Calculated properties

ordered K2Se1.5S1.5 in P1 / PBE+D4 (remark: doubtful: it includes the strain energy of another functional's geometry) / formation energy per atom: -0.8 eV atom⁻¹
MnP-type CrP in Pnma / DFT-r2SCAN (remark: doubtful: it includes the strain energy of another functional's geometry) / formation energy per atom: -0.4 eV atom⁻¹; vs measured: formation enthalpy = -124.2 kJ/mol (298.15 K, chemical vapour transport equilibria)
In4Al3GaS2Se6 in P3m1 / PBE+D3(BJ) / formation energy per atom: -0.6 eV atom⁻¹
Ag2CuSn in Pmn21 / DFT-PBEsol / formation energy per atom: 0.0 eV atom⁻¹